In4GaAs2Bi3 [I-4m2], (100) surface, 9.2 Å thick layer; LDA (remark: doubtful: it includes the strain energy of another functional's geometry); surface energy per unit area: 0.44 J/m2
B2AsSb [R3m]; PBE+D4; mean atomic volume: 15.8 A^3/atom
hexagonal molybdenum phosphide, (11-20) surface, 4.9 Å thick layer; LDA; DOS within ~0.2 eV of EF: 0.434 states/eV per atom
Hg4Te3Se [P-43m]; HSE06; calculated largest energy gap near the Fermi level: 0.208 eV; calculated HOMO-LUMO gap: 0.208 eV
BiNbLi2O6 [R-3], (11-20) surface, 5.3 Å thick layer; PBE; calculated band gap: 1.06 eV
HfTiNbN3 [I4mm], (110) surface, 8.7 Å film; RPBE; electron work function: 2.31 eV
cobalt diphosphide [P21/c]; PW91; calculated band gap: 0.49 eV [experiment: band gap 0.34 eV (powder, temperature dependence of resistivity)]
Mn2CoCuSb2 [P-4m2]; MACE-MPA-0 (machine-learned potential); mean atomic volume: 17.7 A^3/atom
gold(I) iodide [P42/ncm], ultrathin sheet, 1 monolayer; PBE+D3(BJ); valence band maximum below the vacuum level: 4.87 eV
Hg2CdZnS3Se [Pmm2]; PBE; K0: 52 GPa
CuAuSb2 [P-3m1], (10-10) surface, 7.4 Å thick layer; PBE; electron work function: 4.20 eV
Nb2O5 [Pbam]; TPSS; calculated largest energy gap near the Fermi level: 2.639 eV; calculated HOMO-LUMO gap: 2.639 eV [experiment: Nb2O5 (phase not stated): band gap 3.4 eV (approximate)]
Ga3InTeSe3 [P3m1], Se-site Bi (site 2 of 3), Bi doping level: 8.33%; PBE+D3(BJ) (remark: doubtful); total magnetization of the cell: 0.414 μB; max. atomic spin moment ms: 0.041 μB
WSiC2 [R3m]; PET-OMat-S (machine-learned potential); K0: 218 GPa
sodium tetraselenophosphate [P-421c], (100) surface, 11.1 Å thick layer; PBE; calculated band gap: 1.50 eV
InGa2As3 [P3m1], (11-20) surface, 8.2 Å film; PBEsol; average nearest-neighbour interatomic distance: 2.479 Å; extent of the slab's atomic coordinates along the surface normal: 7.077 Å; shortest nearest-neighbor distance: 2.440 Å
NiHgAl4 [R-3m], (11-20) surface, 8.3 Å film; PBEsol; DOS within ~0.2 eV of EF: 0.432 states/eV per atom
AuHf2 [I4/mmm], (110) surface, 6.8 Å thick layer; PBEsol; average nearest-neighbour interatomic distance: 2.855 Å; extent of the slab's atomic coordinates along the surface normal: 4.441 Å; shortest nearest-neighbor distance: 2.844 Å
NbTiO4 [I-4m2], (100) surface, 7.9 Å thick layer; PBE; electron work function: 3.79 eV
TiGeO4 [Cmmm], (010) surface, 13.0 Å thick layer; PET-OMAD-S (machine-learned potential); surface energy per unit area: 0.94 J/m2
PdRh, thin film exposing the (110) face, approx. thickness: 8 Å, orientation: {100} (parent cubic basis), substitution: Ag for outermost Pd; WC; calculated band gap: 0.00 eV
BiSbCr2O6 [R3]; MACE-MPA-0 (machine-learned potential); K0: 141 GPa
half-Heusler FeTiSb; PBE; DOS within ~0.4 eV of EF: 0.864 states/eV per atom; spin polarization near the Fermi level: -62.21 %; max. atomic spin moment ms: 1.385 μB
Mo2Se3Te [P3m1], neutral Se vacancy (site 1 of 3), 24-atom supercell; HSE06@PBE; calculated largest energy gap near the Fermi level: 0.578 eV; calculated HOMO-LUMO gap: 0.578 eV [experiment: Mo2Se3Te (alloy, P63/mmc): optical gap 1.42 eV (1 layer, photoluminescence peak)]
Ge2BiSbTe5 [Cm], (010) surface, 9.1 Å film; r2SCAN; surface energy per unit area: 0.20 J/m2
LaScBiAlO6 [R3]; LDA (remark: doubtful: the cell and its end members may not have kept one structure); Sc2BiAlO6–La2BiAlO6 mixing energy (R3 endmembers as reference): 48.20 meV/atom
CrSn2 [P6222], (0001) surface, 7.4 Å film; PBEsol; average nearest-neighbour interatomic distance: 2.818 Å; extent of the slab's atomic coordinates along the surface normal: 5.259 Å; shortest nearest-neighbor distance: 2.709 Å
Sb4Se3Te3 [Pm], ultrathin sheet, 2L; PBE+D3(BJ) (remark: doubtful); valence band maximum below the vacuum level: 5.19 eV
PtHfS2Se2 [Pm], neutral S on the Pt site, 24-atom supercell; HSE06@PBE; calculated largest energy gap near the Fermi level: 1.196 eV; calculated HOMO-LUMO gap: 1.196 eV
LiNa2N3O6 [Imm2], (010) surface, 15.4 Å thick layer; PBEsol; average nearest-neighbour interatomic distance: 1.529 Å; extent of the slab's atomic coordinates along the surface normal: 13.72 Å; shortest nearest-neighbor distance: 1.261 Å
Ca3GeS [Pm-3m]; SevenNet-0 (machine-learned potential); mean atomic volume: 29.2 A^3/atom
BiSbSe3, ultrathin sheet; PBEsol; valence band maximum below the vacuum level: 5.76 eV